At the r²SCAN level, Y2In3AlN6 (Cm, monoclinic) (with the lattice vectors of Y2Sc3AlN6) shows an average electron effective mass of 0.13 m_e.
At the PBE level, MgZnO2 (P3m1, trigonal) (under biaxial strain of +2% in the (0001) plane) shows a strain perpendicular to the (0001) plane of -2.207 %.
At the LDA+SOC level, CuNbO3 (R-3c) (+1% biaxial strain in the (0001) plane) shows a theoretical Eg (direct) of 0.356 eV. In experiments on unstrained CuNbO3 (C2/m), the smallest direct gap is 2.09 eV (powder, diffuse reflectance).
According to PBE, ZrSiN2O (Cm, monoclinic) has a mean atomic volume of 15 Å3/atom.